DFT results

crystal	symmetry	system	experiment	functional	remark	result
YTeSe2O	P4/nmm	on the lattice of LaTeSe2O	-	SCAN	-	density of states within about 0.2 eV of the Fermi level 0.152 states/eV per atom
V2MoAl	P42/mmc	-1.5% uniaxial strain along [110]	-	r2SCAN meta-GGA	-	density of states within about 0.2 eV of the Fermi level 1.291 states/eV per atom
NdIrSb	I41md	-	-	MS-B86bl	-	density of states within about 0.2 eV of the Fermi level 0.541 states/eV per atom; spin polarisation near the Fermi level 21.93 %; largest spin moment on one atom 2.792 μB
ZrAg2Ga	Fm-3m	-	-	r2SCAN meta-GGA	-	density of states within about 0.2 eV of the Fermi level 0.319 states/eV per atom; mean Fermi velocity 7.386 10⁵ m/s; elastic constant C11 118.3 GPa; elastic constant C12 122.2 GPa; elastic constant C44 48.46 GPa
Ni3Sn	P63/mmc	+1% uniaxial strain along [11-20]	-	r2SCAN meta-GGA	-	density of states within about 0.2 eV of the Fermi level 0.578 states/eV per atom; energy relative to the unstrained cell 0.778 meV/atom; uniaxial stress, positive in tension 2.089 GPa
V3Ag2	I4/mmm	-	-	DFT (PBEsol)	-	density of states within about 0.2 eV of the Fermi level 0.786 states/eV per atom; shear modulus (Hill average) 51.85 GPa; Young's modulus (Hill average) 139.9 GPa; elastic constant C11 247.2 GPa; elastic constant C12 109.2 GPa; elastic constant C13 133.7 GPa
V3PtB4	Pmmm	-1.5% biaxial strain in the (001) plane	-	r2SCAN meta-GGA	-	density of states within about 0.2 eV of the Fermi level 0.770 states/eV per atom; energy relative to the unstrained cell 5.279 meV/atom; mean in-plane stress, positive in tension -5.666 GPa
W2RuPd2Si4	P3m1	on the lattice of W2RuNi2Si4	-	r2SCAN+rVV10	-	density of states within about 0.2 eV of the Fermi level 0.396 states/eV per atom
HfMn4Zn	F-43m	-	-	r2SCAN meta-GGA	-	density of states within about 0.2 eV of the Fermi level 1.061 states/eV per atom
Ti5Mo4Ru	P4/mmm	-	-	HSE06 hybrid DFT	-	density of states within about 0.2 eV of the Fermi level 1.110 states/eV per atom
Ag5Al4	P-1	-0.75% uniaxial strain along [001]	-	r2SCAN meta-GGA	-	density of states within about 0.2 eV of the Fermi level 0.195 states/eV per atom; energy relative to the unstrained cell 0.398 meV/atom; uniaxial stress, positive in tension -1.106 GPa
Ca2W2N5	C2/m	+1.5% shear strain between [010] and [001]	-	r2SCAN meta-GGA	-	density of states within about 0.2 eV of the Fermi level 0.175 states/eV per atom; energy relative to the unstrained cell 0.633 meV/atom; shear stress 0.922 GPa
HfZr2Cu	P4/mmm	-	-	DFT-LDA	-	density of states within about 0.2 eV of the Fermi level 0.754 states/eV per atom; shear modulus (Hill average) 50.10 GPa; Young's modulus (Hill average) 133.2 GPa; elastic constant C11 201.0 GPa; elastic constant C12 74.87 GPa; elastic constant C13 113.7 GPa
ZrTaN2	Pmma	on the lattice of TaNbN2	-	HSE06 hybrid DFT	-	density of states within about 0.2 eV of the Fermi level 0.274 states/eV per atom
CrTi2SiC4	P3m1	on the lattice of WTi2SiC4	-	DFT (PBEsol)	-	density of states within about 0.2 eV of the Fermi level 0.225 states/eV per atom; spin polarisation near the Fermi level 30.29 %; largest spin moment on one atom 1.774 μB
Zr2CoSb	P21/m	-	-	DFT-LDA	-	density of states within about 0.2 eV of the Fermi level 0.812 states/eV per atom
MoAg	Pm-3m	-	-	HSE06 hybrid DFT	-	density of states within about 0.2 eV of the Fermi level 0.855 states/eV per atom; mean Fermi velocity 6.175 10⁵ m/s
GdCoC2	Cc	-	-	r2SCAN meta-GGA	-	density of states within about 0.2 eV of the Fermi level 0.256 states/eV per atom; spin polarisation near the Fermi level 33.70 %; shear modulus (Hill average) 91.46 GPa; Young's modulus (Hill average) 234.3 GPa; largest spin moment on one atom 6.968 μB; Poisson's ratio (Hill average) 0.281
TaNbRu2Cu4	Pmm2	+2% uniaxial strain along [001], other dimensions held	-	DFT (PBEsol)	-	density of states within about 0.2 eV of the Fermi level 0.692 states/eV per atom; energy relative to the unstrained cell 3.986 meV/atom; uniaxial stress, positive in tension 4.915 GPa
Mg4HgTe5	R-3m	-	-	HSE06 hybrid DFT	-	density of states within about 0.2 eV of the Fermi level 0.117 states/eV per atom
SrGe2P2	R-3m	-	-	r2SCAN meta-GGA	-	density of states within about 0.2 eV of the Fermi level 0.045 states/eV per atom
TiWMn	I4mm	+1% biaxial strain in the (110) plane	-	DFT-LDA	-	density of states within about 0.2 eV of the Fermi level 0.450 states/eV per atom; mean Fermi velocity 5.130 10⁵ m/s
YAl2Ga6	P6/mmm	-	-	PBEsol+SOC	doubtful: the k-mesh, or the interpolation on it, may be too coarse	density of states within about 0.2 eV of the Fermi level 0.355 states/eV per atom
Zr3TiHf2Ge4	Amm2	-	-	rev-vdW-DF2	-	density of states within about 0.2 eV of the Fermi level 0.804 states/eV per atom
Rb4PtAs2	R-3m	at 6 GPa	-	rSCAN	-	density of states within about 0.2 eV of the Fermi level 0.877 states/eV per atom
NbMo2S3Se3	P3m1	+0.5% uniaxial strain along [1-100]	-	HSE06+D3(BJ)	-	density of states within about 0.2 eV of the Fermi level 0.208 states/eV per atom
Nb5Cu	P4/mmm	-	-	r2SCAN+rVV10	-	density of states within about 0.2 eV of the Fermi level 0.938 states/eV per atom
NbMo8	I4/mmm	+1% biaxial strain in the (001) plane	-	HSE06 hybrid DFT	-	density of states within about 0.2 eV of the Fermi level 0.405 states/eV per atom
TmMg3	Pm-3m	on the lattice of TmIn3	-	r2SCAN meta-GGA	-	density of states within about 0.2 eV of the Fermi level 2.612 states/eV per atom; mean Fermi velocity 1.725 10⁵ m/s; spin polarisation near the Fermi level -73.73 %; largest spin moment on one atom 1.532 μB
TcF6 (technetium hexafluoride)	R-3	at 2 GPa	-	v2-sregTM	-	density of states within about 0.2 eV of the Fermi level 1.568 states/eV per atom
BaMn2Ge2	I4/mmm	+2% biaxial strain in the (001) plane	unstrained BaMn2Ge2 (I4/mmm): ordered moment 3.6 μB (for Mn, 2 K, neutron diffraction)	DFT-LDA	-	density of states within about 0.2 eV of the Fermi level 0.662 states/eV per atom; spin polarisation near the Fermi level -56.28 %; largest spin moment on one atom 1.964 μB; magnetocrystalline anisotropy (positive for an easy axis) 0.386 meV/atom; magnetocrystalline anisotropy per volume (positive for an easy axis) 3.139 MJ/m³; orbital moment of the most magnetic element 0.054 μB
CaPdSnGe	R3m	on the lattice of CaPdGaGe	-	AM05	-	density of states within about 0.2 eV of the Fermi level 0.411 states/eV per atom; mean Fermi velocity 5.567 10⁵ m/s